Simulation summary

According to r²SCAN+rVV10, bcc tantalum(111) deposited on AlB2-type ytterbium disilicide (11-20) has a work of interfacial separation of 3.41 J/m² and a smallest cross-interface atomic separation of 2.58 Å.
According to r²SCAN+rVV10, orthorhombic BeSiN2 has a cell volume per atom of 8.3 Å3/atom. When it is measured, the volume is 8.36 Å³/atom (diffraction).
According to r²SCAN, a (2-1-12)-oriented surface of trigonal Cr7Zn2SbSe2S6 [P-31m] has a specific surface energy of 0.39 J/m².
According to r²SCAN+rVV10 with HSE06 band edges, hexagonal holmium(10-11) on hexagonal silicon nitride (10-10) (remark: this method failed a lab check: a barrier's change between two metals on one substrate; 4f levels left out) has an n-SBH of 3.12 eV and a p-SBH of 2.67 eV.